Calculated properties

Compound & Space group & Case & Functional & Remark & Volume per atom [Å³/atom] & measured \\
\hline
Cu & Fm-3m & at 4.5 GPa & PET-OMAD-S (machine-learned potential) & - & 11.0 & Cu (Fm-3m) at ambient pressure: volume 11.58 Å³/atom (diffraction) \\
galena (PbS) & - & ε_biax = +1% in the (001) plane & PBEsol & - & 26.2 & unstrained PbS (Fm-3m): volume 26.06 Å³/atom (250 K, diffraction) \\
rhombohedral ordered AlP0.75As0.25 & R3m, #160 & - & PBE & - & 21.6 & - \\
VFe2Cd & Fm-3m & - & PBEsol & doubtful & 12.8 & - \\
tetragonal N3VZr2 & I4/mmm, #139 & - & LDA & not the ground state; doubtful & 10.7 & - \\
rhombohedral As2BGa & R3m, #160 & - & LAK & - & 18.9 & - \\
B11 AgZr & P4/nmm, #129 & +2.4% uniaxial strain parallel to [110] & rVV10 & - & 20.8 & unstrained AgZr (P4/nmm): volume 19.85 Å³/atom (diffraction) \\
tetragonal O4SiTi & I-4m2, #119 & - & WC & - & 10.1 & - \\
tetragonal AgAlCuTa & P4mm, #99 & - & PBEsol & - & 14.9 & - \\
hcp Cd & P63/mmc & - & PET-OMAD-S (machine-learned potential) & - & 21.0 & volume 21.59 Å³/atom (diffraction) \\
hcp Lu & - & - & r2SCAN & - & 29.0 & volume 29.50 Å³/atom (diffraction) \\
D022 Al3V & - & - & PET-OMAD-S (machine-learned potential) & - & 14.4 & - \\
antifluorite Na2O & - & - & r2SCAN & - & 13.8 & volume 14.25 Å³/atom (diffraction) \\
AlB2-type B2Ti & - & +2.4% uniaxial strain parallel to [1-100] & PET-MAD-S 1.6 (machine-learned potential) & - & 8.7 & unstrained B2Ti (P6/mmm): volume 8.55 Å³/atom (diffraction) \\
rhombohedral Nb3W5 & R32, #155 & - & AM05 & - & 16.5 & - \\
sudburyite (PdSb) & P63/mmc, #194 & ε_biax = +1% in the (0001) plane & LDA & - & 20.2 & unstrained PdSb (P63/mmc): volume 20.10 Å³/atom (diffraction) \\
calcite CCaO3 & - & - & SevenNet-l3i5 (machine-learned potential) & - & 12.7 & volume 12.27 Å³/atom (diffraction) \\
antifluorite Rb2S & Fm-3m & +0.8% biaxial strain in the (001) plane & PBE+D3(BJ) & - & 38.6 & unstrained Rb2S (Fm-3m): volume 37.31 Å³/atom (diffraction) \\
3R-CuO2Sc & - & - & PBEsol & - & 12.5 & volume 12.75 Å³/atom (diffraction) \\
3C-CSi & F-43m, #216 & at a pressure of 2 GPa & MEAM (force field) & - & 10.3 & CSi (F-43m) at ambient pressure: volume 10.35 Å³/atom (diffraction) \\
tetragonal AlLiTe2 & I-42d, #122 & - & LDA & - & 28.5 & - \\
CSi3 & R3m & - & r2SCAN & - & 14.6 & - \\
L21 GaHfPd2 & - & - & PBEsol & - & 15.9 & - \\
tetragonal ordered Sn0.5Si0.5O2 & I-4, #82 & - & PBEsol & - & 17.7 & - \\
rosiaite-type O6Sb2Sr & - & - & PBEsol & - & 14.6 & volume 14.35 Å³/atom (294 K, diffraction) \\
chalcopyrite AgGaS2 & - & - & PET-OMAD-S (machine-learned potential) & - & 21.0 & volume 21.15 Å³/atom (diffraction) \\
tetragonal Cu2MoTi & P4mm, #99 & - & MACE-MPA-0 (machine-learned potential) & - & 14.0 & - \\
tetragonal C4Ti2WZr & I-4m2, #119 & - & PET-MAD-S 1.6 (machine-learned potential) & - & 10.9 & - \\
cubic BAs & F-43m & -1.5% biaxial strain in the (001) plane & PBEsol & - & 13.3 & unstrained BAs (F-43m): volume 13.63 Å³/atom (diffraction) \\
D022 Al3Ti & I4/mmm, #139 & -1% uniaxial strain parallel to [110] & PBEsol & - & 15.4 & - \\
rhombohedral LiNO3 & R-3c, #167 & - & LDA & - & 8.7 & - \\
cubic NaSr & Pm-3m, #221 & - & r2SCAN & - & 46.8 & - \\